{"formula": "AlScN2", "sg": "No. 156", "case": "under 12 GPa", "xc": "GW (G₀W₀@PBEsol)", "calculated smallest direct gap [eV]": 4.734}
{"formula": "AlGa4As2Sb3", "sg": "No. 160", "xc": "PET-OMat-S (machine-learned potential)", "formation energy [eV/atom]": -0.19}
{"formula": "SnCd7", "sg": "No. 123", "xc": "r2SCAN", "formation energy [eV/atom]": 0.06}
{"formula": "Al2SbCl", "sg": "No. 187", "xc": "rev-vdW-DF2", "density [g/cm³]": 3.284, "mean distance to the nearest neighbour [Å]": 2.641, "lattice constant a [Å]": 3.511, "lattice constant c [Å]": 20.01, "mean distance from the Al site to its first shell of neighbours [Å]": 3.059}
{"formula": "PtTe", "sg": "No. 166", "xc": "PBE+D3(BJ)", "lattice constant a [Å]": 3.958, "lattice constant c [Å]": 19.61, "density [g/cm³]": 12.08, "mean distance to the nearest neighbour [Å]": 2.600, "shortest distance from Pt to another atom [Å]": 2.600, "measured": "a = 3.958, c = 19.819 Å (295 K, powder X-ray diffraction)"}
{"formula": "SnSSe", "case": "free-standing 2D crystal", "xc": "MACE-MPA-0 (machine-learned potential)", "lowest optical phonon at the zone centre (negative if imaginary) [cm⁻¹]": -52.33}
{"formula": "layered hexagonal aluminum nitride", "case": "initial space group P63/mmc", "xc": "PBEsol", "volume [Å³/atom]": 9.8, "measured": "AlN (P63mc): volume 10.43 Å³/atom (diffraction)"}
{"formula": "NiCo5Fe4", "sg": "No. 123", "xc": "PET-OMat-S (machine-learned potential)", "formation energy [eV/atom]": -0.02}
{"formula": "MoTaS3Se", "sg": "P3m1", "xc": "r²SCAN+rVV10", "remark": "doubtful: it includes the strain energy of another functional's geometry", "formation energy [eV/atom]": -1.07}
{"formula": "Al5Ga3As8", "sg": "No. 156", "case": "(11-20) biaxial strain, ε = +2.4%", "xc": "r2SCAN", "lattice constant a [Å]": 4.062, "lattice constant c [Å]": 26.98, "density [g/cm³]": 4.140, "mean distance to the nearest neighbour [Å]": 2.471, "shortest distance from As to its first shell of neighbours [Å]": 2.469, "longest distance from As to its first shell of neighbours [Å]": 2.513}
{"formula": "Sn4Cu3Au4Pd", "sg": "No. 12", "case": "under uniaxial strain of -3.6% in the [001] direction", "xc": "r2SCAN", "remark": "doubtful", "energy relative to the unstrained cell [meV/atom]": 8.510}
{"formula": "MoSeTe", "sg": "No. 164", "xc": "rVV10", "formation energy [eV/atom]": -0.36}
{"formula": "Ta2ScLuO8", "sg": "No. 3", "xc": "mBJ", "calculated smallest direct gap [eV]": 5.240}
{"formula": "Ru3Co2Ni", "sg": "Cmmm", "xc": "PET-OMat-S (machine-learned potential)", "remark": "without LO-TO splitting", "highest zone-center phonon frequency [cm-1]": 240}
{"formula": "GaAl2As3", "sg": "No. 119", "case": "(110) biaxial strain, ε = +3%", "xc": "SCAN", "hole mass (harmonic mean over directions) [m_e]": 0.181, "energy relative to the unstrained cell [meV/atom]": 15.02, "mean in-plane stress, positive in tension [GPa]": 3.350}
{"formula": "Li2AgGe", "sg": "R-3m", "case": "at 1.5 GPa", "xc": "PBE", "lattice constant a [Å]": 4.440, "lattice constant c [Å]": 42.68, "density [g/cm³]": 5.315, "mean distance to the nearest neighbour [Å]": 2.622, "shortest distance from Li to its first shell of neighbours [Å]": 2.619, "longest distance from Li to its first shell of neighbours [Å]": 3.249, "measured": "Li2AgGe (R-3m) at ambient pressure: a = 4.442, c = 42.71 Å (150 K, diffraction)"}
{"formula": "hafnium oxide", "sg": "No. 29", "case": "under uniaxial strain of +2% in the [100] direction", "xc": "PBEsol", "remark": "without LO-TO splitting", "highest zone-center phonon frequency [cm-1]": 733, "measured": "unstrained HfO2 (P21/c): highest zone-centre phonon 773 cm⁻¹ (Raman scattering)"}
{"formula": "GeSiCSn", "sg": "No. 25", "xc": "PBE", "density of states within about 0.2 eV of the Fermi level [states/eV per atom]": 0.354, "mean Fermi velocity [10⁵ m/s]": 7.323}
{"formula": "In2SeS", "sg": "No. 160", "xc": "PBE+D3(BJ)", "calculated band gap [eV]": 0.50}
{"formula": "ZrMoO4", "sg": "P21", "case": "+4.5% uniaxial strain along [001]", "xc": "PET-OMAD-S (machine-learned potential)", "volume [Å³/atom]": 11.0}
{"formula": "AlCuAg2", "sg": "No. 119", "xc": "PBE", "volume [Å³/atom]": 15.6}
{"formula": "In4YN5", "sg": "No. 87", "xc": "PET-OMAD-S (machine-learned potential)", "volume [Å³/atom]": 12.9}
{"formula": "Ti", "sg": "Fm-3m", "xc": "GFN1-xTB (tight binding)", "energy relative to the P6/mmm structure [meV/atom]": -164.8}
{"formula": "TiGeSi", "sg": "No. 26", "xc": "PBEsol", "density of states within about 0.4 eV of the Fermi level [states/eV per atom]": 0.309}